rVV10 run on CrSiTe3 (R-3) (remark: without LO-TO splitting) finished: highest zone-center phonon = 484 cm⁻¹; vs expt.: highest zone-centre phonon 518.4 cm⁻¹ (single crystal, high-resolution Raman)
r2SCAN+D3(BJ) run on TaNb2S6H3 (Cm) finished: formation energy = -1.06 eV per atom
mTASK run on GaAl2P2Sb (I-4m2), -3.6% uniaxial strain along [001] finished: calculated band gap = 1.76 eV
r²SCAN run on NaNbSe3 (R-3) (remark: doubtful) finished: static dielectric constant = 24.0
HSE run on RbPtO6I (P312) finished: calculated band gap = 3.85 eV
GGA-PBEsol run on Ba2MgPd (R3m) finished: formation energy = -0.32 eV per atom
rev-vdW-DF2 run on K2Li2HfSe4 (C2/m) finished: formation energy = -1.37 eV per atom
HSE run on Hf2TiAlC4 (Pmmm) finished: formation energy = -0.50 eV per atom
GGA-PBEsol run on NaAlSi (P-6m2) finished: calculated band gap = 0.00 eV; vs expt.: NaAlSi (P4/nmm): band gap 0 eV (a metal, no gap)
r²SCAN run on Y4ZnSi3 (P4/mmm) finished: density = 4.804 g/cm³, mean distance to the nearest neighbour = 3.060 Å, lattice constant a = 4.739 Å, lattice constant c = 7.776 Å, mean distance from the Si site to its 8 nearest neighbours = 3.062 Å
GGA-PBEsol run on Cs2CdGeS4 (I-4) finished: electron effective mass = 0.41 electron masses
PBEsol+DMFT run on Ni2PtAg3Bi6 (R-3), +1% biaxial strain in the (0001) plane finished: largest lasting moment of a d shell in the paramagnet = 0.053 μB, largest instantaneous moment of a d shell = 0.960 μB, mass enhancement of the quasiparticles = 1.111
optB88-vdW run on Ba2SrO3 (P-3m1) finished: volume = 19.9 Å³ per atom
PBEsol+DMFT run on TiVSn2O8 (Immm) finished: largest lasting moment of a d shell in the paramagnet = 0.998 μB, largest instantaneous moment of a d shell = 1.531 μB
HSE run on Y3BiO7 (Cmcm) finished: calculated band gap = 2.87 eV
GGA-PBEsol run on body-centered tetragonal ZnO (remark: doubtful) finished: mean electronic relative permittivity = 5.024, mean lattice thermal conductivity at 300 K = 24.71 W/(m K), lattice thermal conductivity across the c axis at 300 K = 23.20 W/(m K), lattice thermal conductivity along the c axis at 300 K = 27.73 W/(m K), mean lattice thermal conductivity at 300 K with a single isotope of each element = 26.39 W/(m K), long-wavelength refractive index (mean over directions) = 2.241; vs expt.: ZnO (P63mc): thermal conductivity 54 W/(m K) (single crystal, along c, 300 K); ZnO (wurtzite, P63mc): electronic permittivity 3.75, thermal conductivity 0.54 W/(cm K), or 54 W/(m K) (300 K), thermal conductivity 60 W/(m K) (in the basal plane), refractive index 2.029 (300 K, one of two principal indices)